Calculated properties

Task: estimate the HSE06 hybrid DFT result for corundum-type In2O3 (R-3c).
Answer: calculated E_gap 2.70 eV
Experiment gives it an optical gap of 3.7 eV (corundum (α)).

Q: What does r2SCAN meta-GGA give for a neutral vacancy on the As sublattice in Ca₂MgPAs (Cmc2₁) (30-atom supercell)?
A: The average outward movement of the atoms coordinating the defect site is 0.021 Å and the maximum host-atom displacement is 0.145 Å.

Q: What does r2SCAN meta-GGA give for LiNbO3-type ZnGeO3 (R3c)?
A: The calculated max. energy gap near E_F is 2.370 eV and the calculated energy separation between the highest filled and lowest empty states is 2.370 eV.

Task: estimate the r²SCAN+D4 result for a N dopant on an O site (next to 3 Bi) in magnesium bismuth oxide MgBi₄O₈ (P-1) (sublattice concentration 1/16).
Answer: calculated max. energy gap near E_F 0.974 eV and calculated energy separation between the highest filled and lowest empty states 0.000 eV

Task: estimate the r²SCAN+rVV10 result for a neutral vacancy on the Cd sublattice in LiCdBO₃ (lithium cadmium borate) (P-6) (36-atom cell, μ_i = μ_i(pure element)) (remark: doubtful: it includes the strain energy of another functional's geometry).
Answer: ΔE_f 5.43 eV

Q: What does DFT (PBEsol) give for the (11-20) surface plane of delafossite ScAgO₂ (R-3m) (6.4 Å thick layer)?
A: The CBM depth below vacuum is 2.65 eV.

Task: estimate the PET-OMat-S (machine-learned potential) result for PtNi4CuAl4 (Amm2).
Answer: bulk modulus K 166 GPa

Q: What does PBEsol+DMFT give for a Pd dopant on a Ni site (site 3 of 3) in platinum nickel phosphide Pt₆Ni₅P (Immm) (dopant: Pd, 10%)?
A: The max. long-lived d moment (PM state) is 0.531 μ_B and the largest instantaneous d-shell magnetic moment is 1.064 μ_B.

Task: estimate the HSE06 hybrid DFT result for a (110) film of La2Ti2O7 (about 12 Å thick (on the ordered crystal's own axes), with Se for the outermost O).
Answer: CBM depth below vacuum 2.94 eV

Task: estimate the r2SCAN meta-GGA result for the (110) surface plane of Ti₃Ru₂Au intermetallic (P4/mmm) (8.6 Å thick layer).
Answer: surface formation energy 2.10 J/m2

Task: estimate the HSE06 hybrid DFT result for a (110) film of scandium copper selenide ScCuSe₂ (thickness ≈ 11 Å, indices referred to the ordered cell).
Answer: ionization energy 5.70 eV

Task: estimate the DD-r²SCANH result for MgAl₂S₄ (magnesium thioaluminate) (I-42m).
Answer: calculated E_gap 4.82 eV
Experimentally, MgAl2S4 (Pnma) has an optical gap of 4.33 eV (at 13 K, by optical absorption, on a single crystal).

Q: What does DFT-LDA give for MgGeO₃ (magnesium metagermanate) (P2₁/m)?
A: The calculated E_gap is 3.25 eV.
In the lab, MgGeO3 (Pbca) shows an optical gap of 5.68 eV (polycrystal, 295 K, diffuse reflectance).

Task: estimate the HSE06+BSE result for LaAlSiO₅ (C2/c) (remark: doubtful).
Answer: binding energy of the lowest Q = 0 exciton 1.550 eV, energy of the first bright exciton 5.625 eV and refractive index at λ = 589 nm from the Bethe–Salpeter equation 1.893

Q: What does PBEsol+D3(BJ) give for ordered Cs₀.₅Na₂.₅As (Immm)?
A: The calculated E_gap is 0.00 eV.

Q: What does HSE06 hybrid DFT give for Ag3SbS2Se2 (C2)?
A: The calculated energy separation between the highest filled and lowest empty states is 0.905 eV.

Q: What does MACE-MPA-0 (machine-learned potential) give for the indium gold antimonide InAu₂Sb (P-6m2)?
A: The Voigt–Reuss–Hill shear modulus is 13.92 GPa, the Young's modulus E in the Hill approximation is 39.34 GPa, the second-order elastic constant C11 is 85.21 GPa, the second-order elastic constant C12 is 70.32 GPa, the second-order elastic constant C13 is 61.17 GPa and the second-order elastic constant C33 is 129.0 GPa.

Q: What does DFT (PBEsol) give for a Cu dopant on a Si site in Mn5Si3-type Y₅Si₃ (sublattice concentration 1/12)?
A: The mean density of states in a window of roughly ±0.4 eV centred on E_F is 0.771 states/eV per atom.

Task: estimate the DFT (PBEsol) result for the (110) surface of CrTiCN (P4mm) (10.4 Å film) (remark: doubtful).
Answer: net magnetic moment μ 0.16 μB/atom

Q: What does MS-PBEl give for the (0001) surface plane of SnTe₂ (tin ditelluride) (P-3m1) (22.8 Å thick layer)?
A: The mean density of states in a window of roughly ±0.2 eV centred on E_F is 0.541 states/eV per atom.

Task: estimate the HSE06 hybrid DFT result for the (110) surface plane of Zr₄Co intermetallic (Ibam) (10.9 Å thick layer).
Answer: mean density of states in a window of roughly ±0.2 eV centred on E_F 0.692 states/eV per atom

Task: estimate the HSE06+D3(BJ) result for a sheet of PtSSe (P-3m1) (1 monolayer) (remark: doubtful: this k-mesh is coarse for a metal).
Answer: ionization energy 6.95 eV

Q: What does r²SCAN+rVV10 give for a Hf dopant on a Sc site in scandium bismuth oxide ScBiO₄ (Cmmm) (sublattice concentration 1/4)?
A: The substitutional energy is -1.22 eV.

Q: What does r²SCAN+D3(BJ) give for a neutral vacancy on the Se sublattice (next to 1 Hf and 2 V) in HfVS₂Se₂ (Cm) (36-atom cell, μ_i = μ_i(pure element))?
A: The ΔE_f is 0.74 eV.

Q: What does DD-RSH-CAM give for Se substituting for O in ZrSiO4 (I41/amd) (1 in 32)?
A: The calculated max. energy gap near E_F is 5.726 eV and the calculated energy separation between the highest filled and lowest empty states is 5.726 eV.
In the lab, undoped ZrSiO4 (body-centred tetragonal, I41/amd) shows a band gap of 6.5 eV (approximate experimental value).

Task: estimate the PET-OMat-S+D3(BJ) (machine-learned potential) result for CdMg₃S₃Se (Amm2).
Answer: V/N 23.8 Å³/atom

Task: estimate the DFT (PBEsol) result for the yttrium iron silicide Y₂Fe₃Si (P6₃/mmc).
Answer: transverse sound velocity v_t of the polycrystalline aggregate 3.105 km s⁻¹ and Debye characteristic temperature from elastic data 415.3 K

Q: What does DFT-LDA give for a neutral Mo-on-Li antisite in Li2MoOF5 (Cm) (27-atom cell, from the pure elements) (remark: doubtful: it includes the strain energy of another functional's geometry)?
A: The ΔE_f is 5.27 eV.

Task: estimate the MACE-MPA-0 (machine-learned potential) result for Rb4AlIn3Bi4H4 (P3m1).
Answer: bulk modulus K 20 GPa

Task: estimate the HISS result for a vanadium dopant on a Ti site in Ti₂Pt₉In intermetallic (P4/mmm) (sublattice concentration 1/4) (remark: doubtful).
Answer: M_tot per cell 3.634 μ_B

Q: What does DFT (PBEsol) give for a neutral vacancy on the Pt sublattice in RuPtNiAl₃ intermetallic (P4mm) (24-atom cell, μ_i = μ_i(pure element))?
A: The ΔE_f is 2.05 eV.

Q: What does r²SCAN+rVV10 give for Sr3CoC3P3 (P63/m)?
A: The V/N is 22.1 Å³/atom.